Calculated properties

According to r2SCAN+U, Ba5 Fe7 K1 O16 [I-4, tetragonal] has a volume of 19.5 Å³ per atom.
At the r²SCAN level, Fe5 Y1 [I4mm, tetragonal] shows a volume of 14.7 Å³ per atom. In experiments on Fe5 Y1 (P6/mmm), the volume is 13.90 Å³/atom (diffraction).
At the r²SCAN level, Ni2 O7 Sr4 [C2/m, monoclinic] shows a volume of 13.7 Å³ per atom.
At the r²SCAN level, CaBeB4O8 [P21] shows a volume of 8.3 Å³ per atom.
At the PBEsol level, Fe2 Ge3 Li1 Rh4 Ti2 [P-3m1, trigonal] shows a volume of 12.7 Å³ per atom.
At the r²SCAN level, Mn3 Si1 [Pm-3m, cubic] shows a volume of 12.3 Å³ per atom. Experiment gives Mn3 Si1 (Fm-3m) a volume of 11.71 Å³/atom (diffraction).
At the r2SCAN+rVV10 level, NiAs-type MgSe shows a volume of 21.2 Å³ per atom.
At the r2SCAN+rVV10 level, Zn6Mn2As2Te5 [I-4m2] shows a volume of 25.3 Å³ per atom.
According to r2SCAN+rVV10, Mg5 P2 Te2 [P-3m1, trigonal] has a volume of 22.2 Å³ per atom.
At the r2SCAN+rVV10 level, P5 Si1 Ti2 V1 [P2_1/m, monoclinic] shows a volume of 13.8 Å³ per atom.
According to r2SCAN+rVV10, Cu2Pd3Te4 [R-3m] has a volume of 20.7 Å³ per atom.
At the r2SCAN+rVV10 level, Y2SbO5 [P21] shows a volume of 13.6 Å³ per atom.
At the r²SCAN level, Al2 B3 Mn3 Sc2 [C2/m, monoclinic] shows a volume of 13.3 Å³ per atom.
At the r2SCAN+rVV10 level, Al2 Cu3 Ga3 P2 Se6 [I-43m, cubic] shows a volume of 21.1 Å³ per atom.
According to r2SCAN+rVV10, Fe1 La2 Rh1 Te6 [P2_1/m, monoclinic] has a volume of 27.2 Å³ per atom.
According to r²SCAN, Cu8 O11 [Fdd2, orthorhombic] has a volume of 9.9 Å³ per atom.